First-principles data

dolomite CaMgC2O6, pressurized to 6 GPa
functional: PBEsol
volume: 10.0 Å3/atom
experiment: CaMgC2O6 (R-3) at ambient pressure: volume 10.67 Å³/atom (diffraction)

TiRu2Ta (P4/mmm)
functional: PBEsol
electron-phonon resistivity at 300 K: 37.2 micro-ohm cm

delafossite LaCuO2
functional: PBE+U
remark: doubtful
electron effective mass m*: 0.77 m_0

Pd2ZrSi2 (I4/mmm), in the unit cell of Fe2ZrSi2
functional: LDA
N(E) within ~0.2 eV of EF: 0.426 states/eV per atom

Li3As (P63/mmc)
functional: PBEsol
directional harmonic mean hole mass ⟨1/mh*⟩⁻¹: 0.492 m_0
G_VRH: 31.60 GPa
polycrystalline Young's modulus (Hill): 73.62 GPa
elastic modulus C11: 92.42 GPa
elastic modulus C12: 19.71 GPa

ordered Mg2Sn0.25Si0.75 (Pm-3m)
functional: PBE
B0: 51 GPa

beta-cristobalite SiO2 (I-42d), pressurized to 2 GPa
functional: HSE06@PBE
calculated minimum direct energy gap: 8.045 eV
experiment: SiO2 (P42/mnm) at ambient pressure: optical gap 8.75 eV (single crystal, 290 K, optical absorption threshold)

TaIrRh2 (P4/mmm)
functional: PBEsol
volume: 14.4 Å3/atom

body-centered cubic Au
functional: r2SCAN
calculated bandgap energy: 0.00 eV
experiment: Au (Fm-3m): band gap 0 eV (a metal, no gap)

HfMg2B6 (R-3m)
functional: PET-OMAD-S (machine-learned potential)
vt (polycrystal): 5.271 km/s
Debye temperature from elastic constants: 812.7 K

WSiC2 (P3m1)
functional: PBE
N(E) within ~0.2 eV of EF: 0.350 states/eV per atom

GaAl2N3 (P3m1), -3% (0001) biaxial strain
functional: rSCAN
strain energy Es: 32.56 meV atom⁻¹
mean in-plane stress σ∥ (positive = tensile): -16.90 GPa

zincblende CdS
functional: PBEsol
orientation-averaged phonon thermal conductivity at 300 K: 15.82 W m-1 K-1
average lattice thermal conductivity of the isotopically pure crystal at 300 K: 16.70 W m-1 K-1
experiment: CdS (wurtzite, P63mc): thermal conductivity 0.16 W/(cm K) (298 K)

ordered W0.5Mo0.5 (Cmmm)
functional: PBEsol
N(E) within ~0.2 eV of EF: 0.543 states/eV per atom
avg. Fermi velocity vF: 7.824 10⁵ m/s
free-carrier plasma energy averaged over all directions: 8.131 eV
directionally averaged resistivity–mean free path product: 6.928 10⁻¹⁶ Ω m²

Nb2AlC MAX phase, ε_[0001] = +3.6%, uniaxial
functional: PBEsol
300 K lattice-scattering resistivity in the basal plane: 11.78 micro-ohm cm
phonon-limited resistivity along the c axis at 300 K: 60.81 micro-ohm cm
electron-phonon coupling strength λ: 0.322
electron mean free path λ (300 K): 8.628 nm
experiment: unstrained Nb2AlC (P63/mmc): resistivity 39 μΩ cm (295 K), resistivity 29 μΩ cm (300 K)

Mg2ZnO3 (I4/mmm)
functional: PBEsol
Debye temperature from elastic constants: 733.7 K

TiAl3-type NbGa3, -1.5% (001) biaxial strain
functional: PBEsol
volume: 15.1 Å3/atom
experiment: unstrained NbGa3 (I4/mmm): volume 15.65 Å³/atom (293 K, diffraction)

L12 TiRh3
functional: r2SCAN
N(E) within ~0.2 eV of EF: 0.817 states/eV per atom
avg. Fermi velocity vF: 4.423 10⁵ m/s

VNb3N4 (P-6m2)
functional: r2SCAN
ΔEf: -1.29 eV/atom

TaSiC2 (P-4m2)
functional: MACE-MPA-0 (machine-learned potential)
frequency of the lowest Γ-point optical mode (negative values denote imaginary frequencies): 173.4 cm^-1

rocksalt TiN (Fm-3m), pressurized to 3 GPa
functional: MEAM (force field)
volume: 9.4 Å3/atom
experiment: TiN (Fm-3m) at ambient pressure: volume 9.49 Å³/atom (diffraction)

Ta2RuAl5 (P4/mmm)
functional: PBEsol
N(E) within ~0.2 eV of EF: 0.529 states/eV per atom
G_VRH: 79.38 GPa
polycrystalline Young's modulus (Hill): 203.5 GPa
elastic modulus C11: 228.6 GPa
elastic modulus C12: 150.2 GPa
elastic modulus C13: 100.1 GPa

wurtzite BeO, pressurized to 5 GPa
functional: WC
calculated bandgap energy: 7.70 eV
experiment: BeO (wurtzite, P63mc) at ambient pressure: band gap 10.6 eV

ordered Ga0.5In0.5P (P3m1)
functional: PBEsol
volume: 22.7 Å3/atom

delta-NbH2
functional: r2SCAN
volume: 7.8 Å3/atom
experiment: volume 7.92 Å³/atom (diffraction)

rocksalt PbTe (Fm-3m)
functional: PBE
volume: 35.2 Å3/atom
experiment: volume 33.90 Å³/atom (diffraction)

AgCuSn2 (P-3m1)
functional: PBEsol
B0: 83 GPa

ordered Sn0.125Si0.875 (P-4m2)
functional: PBEsol
volume: 21.6 Å3/atom

AgNi2Sn (Fm-3m)
functional: MACE-MPA-0 (machine-learned potential)
ΔEf: -0.04 eV/atom

α-TiAu
functional: r2SCAN
volume: 16.9 Å3/atom
experiment: TiAu (Pm-3m): volume 17.23 Å³/atom (diffraction)

zincblende CdTe, +2% (001) biaxial strain
functional: HSE06@PBE
calculated bandgap energy: 1.31 eV
experiment: unstrained CdTe (F-43m): band gap 1.44 eV (298 K)

TaMo2 (I4/mmm)
functional: PET-OMAD-S (machine-learned potential)
G_VRH: 83.67 GPa
polycrystalline Young's modulus (Hill): 224.3 GPa
elastic modulus C11: 388.1 GPa
elastic modulus C12: 158.6 GPa
elastic modulus C13: 162.3 GPa
elastic modulus C33: 369.8 GPa